Calculations on cubic gallium mononitride with PBE0 yield a calculated smallest direct gap of 3.552 eV. In experiments on it, the band gap is 3.3 eV (zincblende, low temperature).

With PBE, we obtain for ordered YTa0.5Nb0.5O4 [P2] (pressurized to 8 GPa) a calculated smallest direct gap of 3.836 eV.

With PBEsol, we obtain for vacancy-ordered double perovskite Cs2TeCl6 [Fm-3m] (-1% biaxial strain in the (001) plane) a calculated smallest direct gap of 2.768 eV.

With r²SCAN, we obtain for KBiTi2O6 [Fm-3m] (on the lattice of KBiHf2O6) a calculated smallest direct gap of 1.520 eV. In experiments on unstrained K0.5Bi0.5TiO3 (alloy, P4mm), the optical gap is 3.01 eV (ceramic, direct, UV-visible).

With r2SCAN0, we obtain for zinc silicon nitride [P3m1] (pressurized to 9 GPa) a calculated smallest direct gap of 3.117 eV.

Calculations on SiGe [Imm2] with r²SCAN yield a calculated smallest direct gap of 0.613 eV.

With r²SCAN, we obtain for Cu3BiS3 [P212121] a calculated smallest direct gap of 0.813 eV. Experimentally, Cu3BiS3 (P212121) has a smallest direct gap of 1.18 eV (film, 80 K, optical absorption onset).

Calculations on trigonal trimagnesium diantimonide (biaxially strained by -0.75% in the (0001) plane) with GW (G0W0 from PBEsol) yield a calculated smallest direct gap of 1.776 eV.